At the HSE06 level, P3N5 (space group Pna2_1, #33) shows a calculated smallest direct gap of 4.93 eV.
According to r2SCAN, LaYIrO5 (space group Cm) has a calculated smallest direct gap of 0.11 eV.
According to r2SCAN, In2SnO5 (space group C2/c, #15) (no spin) has a calculated smallest direct gap of 2.04 eV.
At the HSE06 level, monoclinic Cu2SiS3 shows a calculated smallest direct gap of 2.46 eV. As measured, it has a band gap of 2.56 eV (powder).
According to r2SCAN+rVV10, CuGaGeP3 (space group P21/c) has a calculated smallest direct gap of 0.80 eV.
At the HSE06 level, CsCuS (space group Cmcm, #63) shows a calculated smallest direct gap of 2.62 eV.
At the r2SCAN level, K3Na2SiP3 (space group P2_1/c, #14) shows a calculated smallest direct gap of 1.65 eV.
According to HSE06, Sr3MnAsF5 (space group P63mc) has a calculated smallest direct gap of 2.37 eV, a crystallographic density Dx of 4.35 g cm⁻³ and an energy relative to competing phases of 80 meV/atom.